Task: estimate the DFT (r2SCAN) result for Ni14O15 (space group I4/m).
Answer: enthalpy of formation -1.13 eV per atom

Q: What does hybrid DFT (HSE06) give for CdInGeAsSeCl2 (space group P-3m1)?
A: The computed lowest direct bandgap is 1.80 eV.

Q: What does DFT (r2SCAN) give for Dy<sub>2</sub>GeSe (space group C2/c)?
A: The phonon-limited resistivity at room temperature along the most conductive direction (r2SCAN) is 31.32 μΩ·cm.

Task: estimate the DFT-PBEsol result for Ta<sub>2</sub>V<sub>3</sub>Al (space group P6<sub>3</sub>/mmc).
Answer: shear modulus G 63 GPa and Young's modulus 170 GPa

Q: What does r²SCAN+U give for Zn2Mo3O8 (space group P63mc)?
A: The computed lowest direct bandgap is 2.40 eV.
When Zn2Mo3O8 (P63mc) is measured, the smallest direct gap is 1.9 eV (single crystal, photoelectrochemical photocurrent spectrum).

Q: What does r²SCAN+rVV10 give for Ba<sub>3</sub>P<sub>2</sub> (space group I-42d)?
A: The magnetization M is 0.00 Bohr magnetons per atom.

Task: estimate the DFT-PBEsol result for rock-salt TiN (space group Fm-3m).
Answer: logarithmic average phonon frequency ω<sub>log</sub> 36.2 meV, clean-limit London penetration depth 32 nm, intrinsic coherence length ξ<sub>0</sub> 71 nm, superconducting gap anisotropy on the Fermi surface 41 % and electron–phonon coupling constant times mean square phonon energy 1252 meV²

Task: estimate the r²SCAN, with independent particles result for Sm2Au9Al3 (space group C2/c).
Answer: film extinction coefficient at 248 nm 2.15 and film refractive index at 248 nm 1.61

Q: What does r²SCAN+rVV10 give for Sn<sub>2</sub>SbSe (space group R-3m)?
A: The shear modulus G is 15 GPa and the Young's modulus is 42 GPa.

Q: What does r²SCAN+rVV10 give for Cd<sub>3</sub>Ge<sub>2</sub>Te<sub>3</sub>Se<sub>2</sub> (space group R3m)?
A: The computed lowest direct bandgap is 1.18 eV.

Q: What does DD-r²SCANH with spin-orbit coupling give for CsTlSn<sub>2</sub>S<sub>3</sub> (space group C2)?
A: The computed energy gap is 2.22 eV.

Task: estimate the hybrid DFT (HSE06) result for VSiO<sub>4</sub> (space group Cmcm).
Answer: computed lowest direct bandgap 3.59 eV